## trigonal IrPtAl3(11-20) slab (P3m1), 8.4 Å thick film
WC results
E_vac − EF: 4.86 eV

## tetragonal ZrTiN2(110) slab (P4/mmm), 8.9 Å thick film
r2SCAN meta-GGA results
E_vac − EF: 2.16 eV

## monoclinic In2Al3As5 (Cm), Sn(As) defect (site 2 of 3), substituted fraction x = 1/15
SCAN results
computed max. energy gap near EF: 0.843 eV
computed occupied-unoccupied gap: 0.000 eV

## monoclinic TaPt3S2Se6 (Pm), N(S) defect (next to 2 Pt and 1 Ta), substituted fraction x = 1/6
PET-OMat-S (machine-learned potential) results
remark: doubtful: it includes the strain energy of another functional's geometry
ΔE_sub: 1.61 eV

## AsPTe3 (C2/m), sheet, 2 layers
optB86b-vdW results
effective mass of electrons: 0.08 m_0

## Ca2N (R-3m)
r2SCAN meta-GGA results
mean density of states in a window of roughly ±0.2 eV centred on EF: 0.267 states/eV per atom
average Fermi velocity: 5.126 10⁵ m/s

## hexagonal tantalum(III) nitride (P-62m)
SCAN results
mean density of states in a window of roughly ±0.4 eV centred on EF: 0.108 states/eV per atom

## WMo3Se2Te6 (Pm)
PBE+D3(BJ) results
mean density of states in a window of roughly ±0.4 eV centred on EF: 0.346 states/eV per atom

## rhombohedral CdZnSnGeO6 (R3)
DFT (PBE) results
volume per atom: 12.7 Å3/atom

## tetragonal LaB5P (P4mm)
DFT (PBE) results
mean density of states in a window of roughly ±0.2 eV centred on EF: 0.280 states/eV per atom

## CdHgS2 (P-4m2), Au substituting for Cd, 1 in 8
revPBE+D3(BJ) results
remark: doubtful: it includes the strain energy of another functional's geometry
ΔE_sub: 2.34 eV

## rhombohedral GaAlO3 (R-3), Zn(Ga) defect, substituted fraction x = 1/8
DFT (PBEsol) results
computed max. energy gap near EF: 3.841 eV
computed occupied-unoccupied gap: 0.000 eV
expt.: GaAlO3 (alloy, R-3c): band gap = 6.45 eV (film, XPS energy-loss onset)

## hexagonal TiMo3N4 (P-6m2)
AM05 results
mean density of states in a window of roughly ±0.4 eV centred on EF: 0.435 states/eV per atom

## iron ditelluride, (010) slab, ca. 9 Å thick
r²SCAN+rVV10 results
mean density of states in a window of roughly ±0.2 eV centred on EF: 0.351 states/eV per atom
spin polarisation in the vicinity of the Fermi level: 19.64 %
maximum local spin moment: 2.153 Bohr magnetons

## tetragonal LiBi (P4/mmm), Zn(Li) defect, 6.25% Zn doping
vdW-DF-C09 results
remark: doubtful: differences from other cells or methods may come from unequal k-meshes, smearings or other settings
mean density of states in a window of roughly ±0.4 eV centred on EF: 0.337 states/eV per atom

## FeNiI4, Te(I) defect (next to 3 Ni) in a sheet, 6.25% Te doping
DFT (PBEsol) results
vertical distance between the top and bottom atoms: 3.941 Å
mean dopant-site bond length (CN = 3): 2.541 Å
per-atom area change ΔA/A0: -3.337 %

## orthorhombic AgCuAl2(110) slab (Pmmm), 6.1 Å thick film
DFT (PBEsol) results
surface energy: 1.08 J/m²

## tetragonal LaPd2Sb2(100) slab (P4/nmm), 9.3 Å thick film
DFT-LDA results
E_vac − EF: 4.40 eV

## trigonal Hf2CN (P-3m1), Bi(Hf) defect, substituted fraction x = 1/18
r2SCAN meta-GGA results
a-axis lattice constant: 3.208 Å
lattice parameter c: 5.546 Å
mean dopant-site bond length (CN = 6): 2.475 Å
change in average atomic volume: 2.211 %

## Nb (Im-3m), Pb substituting for Nb, 1 in 32
DFT (PBEsol) results
mean density of states in a window of roughly ±0.4 eV centred on EF: 1.252 states/eV per atom

## coesite (silicon(IV) oxide), V(O)^{0} defect (site 3 of 5), supercell size: 24 atoms, chemical potential limit: O-rich
MS2 results
remark: doubtful: it includes the strain energy of another functional's geometry
energy of formation: 5.96 eV

## hexagonal CdZnPF (P-6m2)
DFT-LDA results
a-axis lattice constant: 4.036 Å
lattice parameter c: 5.019 Å

## trigonal NiPd(10-10) slab (P-3m1), 9.3 Å thick film
DFT (PBE) results
mean density of states in a window of roughly ±0.2 eV centred on EF: 1.629 states/eV per atom
spin polarisation in the vicinity of the Fermi level: -69.73 %
maximum local spin moment: 0.826 Bohr magnetons

## cubic InGa3Sb4 (P-43m)
DFT (PBE) results
speed of sound (longitudinal, polycrystalline): 3.739 km s⁻¹
shear sound speed (polycrystalline): 2.130 km s⁻¹
θD from the mean sound velocity: 222.9 K

## ferroelectric lithium metaniobate(11-20) slab, 7.8 Å thick film
DFT-LDA results
CBM depth below vacuum: 4.42 eV
expt.: LiNbO3 (R3c): electron affinity = 1.5 eV

## trigonal CaGaGeH(11-20) slab (P3m1), 6.2 Å thick film
LAK results
E_vac − E_VBM: 4.25 eV

## tetragonal CSi3 (P-4m2)
DFT (PBE) results
computed bandgap: 0.00 eV

## C49 zirconium disilicide(001) slab, 9.1 Å thick film
DFT (PBEsol) results
remark: doubtful
mean density of states in a window of roughly ±0.2 eV centred on EF: 0.322 states/eV per atom

## trigonal platinum ditelluride (P-3m1), V(Te)^{0} defect, supercell size: 27 atoms, chemical potential limit: Pt-rich
MACE-MPA-0 (machine-learned potential) results
remark: doubtful: it includes the strain energy of another functional's geometry
energy of formation: 0.94 eV

## rhombohedral Zr2N2ClBr (R3m), 2D form, 2 ML
HSE06 hybrid DFT results
remark: doubtful
E_vac − E_VBM: 6.70 eV

## rhombohedral In2PSb (R3m)
DFT (PBEsol) results
elastic constant C44: 21.27 GPa

## trigonal Mo2STe3 (P3m1), V(Te)^{0} defect (site 2 of 3), periodic cell with 24 atoms
rev-vdW-DF2 results
mean outward NN displacement Δr around the defect: -0.091 Å
largest displacement magnitude among host-lattice atoms: 0.117 Å